Simulation summary

Formula & Space group & Case & Theory & Remark & Result & experiment \\
\hline
Y-Au-Pb compound Y$_2$AuPb & P2$_1$/m & - & SCAN & - & DOS within ~0.4 eV of E$_F$ 0.684 states/eV per atom & - \\
Mo-Co-Ni compound Mo$_2$CoNi & Pmm2 & - & r2SCAN & - & a-axis lattice constant 2.616 Å; length of lattice vector b 4.230 Å; unit cell dimension c 4.608 Å; mass per unit volume 10.08 g/cc; average nearest-neighbor distance 2.577 Å; average distance between Ni and its 12 nearest neighbours 2.613 Å & - \\
CdTiAlGa & Pmm2 & 2 + 2 superlattice & PBEsol & - & V/N 16.4 Å^3/atom & - \\
U-Cu-Au-Sn compound U$_2$CuAuSn$_2$ & P$\bar{3}$m1 & 2 + 2 superlattice & MACE-MPA-0 (machine-learned potential) & - & V/N 21.2 Å^3/atom & - \\
La-Y-Mn-Rh compound LaYMnRh$_2$ & Pmmn & 2 + 2 superlattice & PBEsol & - & V/N 20.2 Å^3/atom & - \\
NbCoSi (niobium cobalt silicide) & F$\bar{4}$3m & - & PBEsol & - & formation energy from the elements -0.70 eV atom⁻¹ & - \\
Sc3TiPt2 & P4/mmm & - & MACE-MPA-0 (machine-learned potential) & - & polycrystalline shear modulus in the Voigt-Reuss-Hill approximation 36.84 GPa; E$_{VRH}$ 99.27 GPa; elastic stiffness coefficient c$_{11}$ 143.2 GPa; elastic stiffness coefficient c$_{12}$ 95.18 GPa; elastic stiffness coefficient c$_{13}$ 91.83 GPa; elastic stiffness coefficient c$_{33}$ 133.0 GPa & - \\
B4 zinc monoxide & - & - & LDA & - & elastic stiffness coefficient c$_{44}$ 35.52 GPa; isotropic Poisson ratio (VRH) 0.383; longitudinal acoustic velocity (polycrystalline average) 6.007 km/s; transverse elastic wave velocity in the polycrystal 2.620 km/s; Debye temperature from elastic constants 390.1 K & C44 = 42.47 GPa (single crystal, 300 K), Poisson's ratio = 0.358 (hexagonal, 293 K, polycrystal average from single-crystal data), longitudinal speed of sound = 6.4 km/s (300 K), transverse speed of sound = 2.86 km/s (298 K), Debye temperature = 410 K (zincite, from elastic constants) \\
TiMnCoGa & F-43m & - & PBEsol+DMFT & - & largest lasting magnetic moment of any d shell in the paramagnetic regime 1.259 Bohr magnetons; maximum equal-time d-shell moment 2.182 Bohr magnetons; effective mass enhancement 1.951 & - \\
ordered YTa$_{0.5}$Nb$_{0.5}$O$_4$ & I$\bar{4}$ & 1 + 1 superlattice & WC & doubtful: it includes the strain energy of another functional's geometry & formation energy from the elements -3.28 eV atom⁻¹ & - \\
Ga$_2$Se$_2$Te & I4$_1$md & - & r2SCAN & - & harmonic mean of the directional hole effective masses 0.483 m₀; median of the energy distribution of optical transitions 5.201 eV & - \\
Ti2PdIrSiGe & P21 & 2 + 2 superlattice & HSE06 & - & formation energy from the elements -0.94 eV atom⁻¹ & - \\
SnGeSi6 & I-4 & 1 + 1 superlattice & HSE06 & - & V/N 21.9 Å^3/atom & - \\
ordered Zr$_{0.5}$Ti$_{0.5}$Te & P$\bar{6}$m2 & 2 + 2 superlattice & r2SCAN & - & formation energy from the elements -0.88 eV atom⁻¹ & - \\
Pb$_2$Bi$_2$S$_5$ (lead bismuth sulfide) & - & ultrathin sheet, two layers, turned 180°, S over a deeper S & LDA & - & ionisation energy 6.21 eV & - \\
Nb-V-Cr compound Nb$_5$V$_5$Cr$_2$ & Pmmm & 1 + 1 superlattice & TPSS & - & DOS within ~0.4 eV of E$_F$ 1.300 states/eV per atom & - \\